| Formula | Space group | Case | measured | Functional | Remark | Result |
|---|---|---|---|---|---|---|
| cubic Hf3N4 | I-43d | - | band gap = 1.8 eV (cubic Th3P4 type, nearly direct; spectroscopy combined with theory, soft X-ray spectroscopy) | GLLB-SC | - | theoretical lowest direct bandgap 2.285 eV |
| trigonal ZrAs₂O₆F₂ | P3̄m1 | uniaxial strain ε = -2.4% along [0001] | - | GW (G0W0 from HSE06) | - | theoretical lowest direct bandgap 7.362 eV |
| monoclinic Cu₂MgSiSSe₃ | Cm | - | - | HSE | - | theoretical lowest direct bandgap 2.245 eV; median energy of optical transitions 6.564 eV |
| ilmenite-type MgGeO3 | R-3 | -1.5% uniaxial strain along [1-100] | unstrained MgGeO3 (Pbca): optical gap = 5.68 eV (polycrystal, 295 K, diffuse reflectance) | HSE | - | theoretical lowest direct bandgap 6.203 eV; orientationally averaged effective hole mass (harmonic average) 1.422 m_e; E_strain 2.277 meV per atom; uniaxial stress σ (positive in tension) -4.835 GPa |
| tetragonal Zn₂Hg₃Te₅ | I4̄m2 | - | - | LDA | doubtful: the gap is so narrow that the bands may be crossed or inverted | theoretical lowest direct bandgap 0.017 eV |
| trigonal Sn₄Zn₂Se₅Te | P3m1 | - | - | HSE | - | theoretical lowest direct bandgap 1.081 eV |
| monoclinic BeAs₂ | C2/c | under 16 GPa pressure | - | revPBE0 | - | theoretical lowest direct bandgap 1.737 eV |
| tetragonal ZnMoO₄ | I4₁/a | - | ZnMoO4 (wolframite, P2/c): band gap = 3.22 eV | r²SCAN | - | theoretical lowest direct bandgap 2.211 eV |
| γ-TaNO | - | +1.6% biaxial strain parallel to (100) | unstrained TaNO (C2/m): smallest direct gap = 2.59 eV (powder, optical) | r²SCAN | - | theoretical lowest direct bandgap 2.713 eV |
| orthorhombic Bi₂O₂S | Pnnm | +1% biaxial strain parallel to (100) | - | r2SCANh | - | theoretical lowest direct bandgap 2.158 eV |
| NaCl-type BaS | - | +0.8% biaxial strain parallel to (111) | unstrained BaS (NaCl structure, Fm-3m): smallest direct gap = 3.94 eV (2 K, at X) | r2SCAN0 | - | theoretical lowest direct bandgap 4.107 eV |
| tetragonal PbB₂Te₄ | I422 | - | - | HSE | - | theoretical lowest direct bandgap 1.735 eV; orientationally averaged effective hole mass (harmonic average) 0.324 m_e |